{"compound": "monoclinic Tl2Ag2TeS", "space_group": "P21/m", "method": "r2SCAN+rVV10", "bulk elastic modulus [GPa]": 48}
{"compound": "tetragonal ZrMoGe4", "space_group": "P4/mmm", "method": "DFT (PBEsol)", "bulk elastic modulus [GPa]": 147}
{"compound": "K4Hf2(O2)F10", "space_group": "Pnnm", "method": "r2SCAN+rVV10", "bulk elastic modulus [GPa]": 48}
{"compound": "La2Cu2O5", "space_group": "P42/m", "method": "r2SCAN+U", "bulk elastic modulus [GPa]": 139}
{"compound": "CsIn(TeO3)BrCl", "space_group": "P21/c", "method": "r2SCAN meta-GGA", "bulk elastic modulus [GPa]": 19}
{"compound": "Ti4GeSi7", "space_group": "P-1", "method": "r2SCAN meta-GGA", "bulk elastic modulus [GPa]": 132}
{"compound": "AgBiS2", "space_group": "C2/c", "method": "r2SCAN meta-GGA", "bulk elastic modulus [GPa]": 42}
{"compound": "hexagonal CaSiTeO6", "space_group": "P6322", "method": "r2SCAN meta-GGA", "bulk elastic modulus [GPa]": 130}
{"compound": "Ni3ZnAlGe5", "space_group": "Immm", "method": "r2SCAN meta-GGA", "bulk elastic modulus [GPa]": 121}
{"compound": "monoclinic CuTiO3 (copper titanate)", "space_group": "C2/m", "method": "r2SCAN+U", "bulk elastic modulus [GPa]": 110}
{"compound": "triclinic CsLaIn4I8", "space_group": "P1", "method": "r2SCAN+rVV10", "bulk elastic modulus [GPa]": 14}
{"compound": "hexagonal lithium peroxide", "space_group": "P63/mmc", "lab value": "bulk modulus = 94.77 GPa (powder, synchrotron XRD in a diamond anvil cell to 57 GPa)", "method": "r2SCAN+rVV10", "bulk elastic modulus [GPa]": 84}
{"compound": "orthorhombic ScZr2N3", "space_group": "Immm", "method": "r2SCAN meta-GGA", "bulk elastic modulus [GPa]": 248}
{"compound": "orthorhombic Ta2AgB3", "space_group": "Pmmn", "method": "r2SCAN+rVV10", "bulk elastic modulus [GPa]": 225}
{"compound": "hexagonal SrGa2As2", "space_group": "P63/mmc", "method": "r2SCAN meta-GGA", "bulk elastic modulus [GPa]": 58}
{"compound": "orthorhombic MgSb", "space_group": "Pbca", "method": "r2SCAN+rVV10", "bulk elastic modulus [GPa]": 42}
{"compound": "tetragonal Be3Sn2P4Se", "space_group": "I-4m2", "method": "r2SCAN meta-GGA", "bulk elastic modulus [GPa]": 80}
{"compound": "orthorhombic SiO2 (silica)", "space_group": "Fdd2", "lab value": "SiO2 (phase not stated): bulk modulus = 37.8 GPa (298 K, crystalline, molar volume 22.69 cm3)", "method": "r2SCAN meta-GGA", "bulk elastic modulus [GPa]": 111}
{"compound": "tetragonal Pd5BH4", "space_group": "I4", "method": "r2SCAN meta-GGA", "bulk elastic modulus [GPa]": 145}
{"compound": "K2AuBi", "space_group": "Cmcm", "method": "r2SCAN+rVV10", "bulk elastic modulus [GPa]": 19}
{"compound": "Ta4Pd5Sn5", "space_group": "I-4", "method": "r2SCAN meta-GGA", "bulk elastic modulus [GPa]": 139}
{"compound": "TiV2Pt", "space_group": "P42/mmc", "method": "r2SCAN meta-GGA", "bulk elastic modulus [GPa]": 193}
{"compound": "hexagonal BaGaC3", "space_group": "P6/mmm", "method": "r2SCAN meta-GGA", "bulk elastic modulus [GPa]": 101}
{"compound": "tetragonal Nb8V2Re4O7", "space_group": "P4/mmm", "method": "r2SCAN meta-GGA", "bulk elastic modulus [GPa]": 271}